Calculated properties

Calculations on Sn2PbGeSi4O16 (space group Cm, no. 8) with rSCAN (remark: doubtful: it includes the strain energy of another functional's geometry) yield a formation energy of -2.17 eV/atom.
With PBE+D3(BJ), we obtain for PdTa2S2Se4 (space group C2/m) a formation energy of -0.75 eV/atom.
With DFT (PBEsol), we obtain for In3GaSb4 (space group P-43m, no. 215) a formation energy of -0.08 eV/atom.
With DFT (PBE), we obtain for Ti2SiGe (space group C2/m, no. 12) (remark: doubtful: it includes the strain energy of another functional's geometry) a formation energy of -0.49 eV/atom.
Calculations on Zr3Ta4C7 (space group C2/m) with PET-OMat-S (machine-learned potential) yield a formation energy of -0.80 eV/atom.
Calculations on Ni3PdPt2Si3 (space group Amm2) with WC (remark: doubtful: it includes the strain energy of another functional's geometry) yield a formation energy of -0.56 eV/atom.
Calculations on Mg5CdO6 (space group C2/m, no. 12) with r2SCAN meta-GGA (remark: doubtful: it includes the strain energy of another functional's geometry) yield a formation energy of -2.68 eV/atom.
With PET-OMAD-S+D3(BJ) (machine-learned potential), we obtain for a freestanding sheet of W2S3Te (space group Pmn2_1, no. 31) (1 layer) a formation energy of -0.59 eV/atom.
Calculations on SnSi (space group Imm2, no. 44) with r2SCAN meta-GGA (remark: doubtful: it includes the strain energy of another functional's geometry) yield a formation energy of 0.16 eV/atom.
With DFT (PBEsol), we obtain for Zn5S4Se (space group R3m) a formation energy of -0.78 eV/atom.
With optB88-vdW, we obtain for orthorhombic PtSi (space group Pnma) (remark: doubtful: it includes the strain energy of another functional's geometry) a formation energy of -0.54 eV/atom. As measured, it has a formation enthalpy of -120 kJ/mol (298.15 K).
Calculations on Sb3As4P (space group R3m) with MACE-MPA-0 (machine-learned potential) (remark: doubtful: it relaxed to a cell whose proportions differ from the given one's by over 8%) yield a formation energy of 0.03 eV/atom.
Calculations on D019 MoCo3 (space group P6_3/mmc, no. 194) with DFT (PBE) yield a formation energy of -0.06 eV/atom. In the lab, MoCo3 (P63/mmc) shows a formation enthalpy of -21.2 kJ/mol (298 K, solid-electrolyte emf data).
With DFT (PBEsol), we obtain for Hf2GeSiO8 (space group I-4) (remark: doubtful: it includes the strain energy of another functional's geometry) a formation energy of -2.90 eV/atom.
Calculations on a freestanding sheet of In8Se4Te3S with DFT (PBE) yield a formation energy of -0.45 eV/atom.
Calculations on InGa2Al2Sb5 (space group Cm, no. 8) with r2SCAN meta-GGA (remark: doubtful: it includes the strain energy of another functional's geometry) yield a formation energy of -0.23 eV/atom.